formula; symmetry; system; method; result; expt.
η-Mn3N2; I4/mmm; +3% biaxial strain in the (001) plane; AM05; "density of states within about 0.4 eV of the Fermi level 0.465 states/eV per atom; largest spin moment on one atom 3.325 μB"; unstrained Mn3N2 (I4/mmm): ordered moment = 3.4 μB (for Mn, 11 K, neutron powder diffraction)
Al3Ca3CoCu2Sr3; Cm; -; HSE; density of states within about 0.4 eV of the Fermi level 0.716 states/eV per atom; -
Ag2InSc3; P4/mmm; -; GGA-PBEsol; density of states within about 0.4 eV of the Fermi level 0.933 states/eV per atom; -
BCGaRh2Y; Fmm2; -; OFR2; density of states within about 0.4 eV of the Fermi level 0.410 states/eV per atom; -
Mo3S2Se6Ti; P3m1; -; HSE06+D3(BJ); density of states within about 0.4 eV of the Fermi level 0.072 states/eV per atom; -
VZn3; Fmmm; -; BLYP; "density of states within about 0.4 eV of the Fermi level 0.675 states/eV per atom; spin polarisation near the Fermi level 55.99 %; largest spin moment on one atom 2.184 μB"; -
AuCaLi; Cm; -; r²SCAN; density of states within about 0.4 eV of the Fermi level 0.457 states/eV per atom; -
Si4Ta3Te4Zr; I4mm; +2.4% biaxial strain in the (001) plane; HSE06+D3(BJ); "density of states within about 0.4 eV of the Fermi level 0.319 states/eV per atom; energy relative to the unstrained cell 15.73 meV/atom; mean in-plane stress, positive in tension 5.066 GPa"; -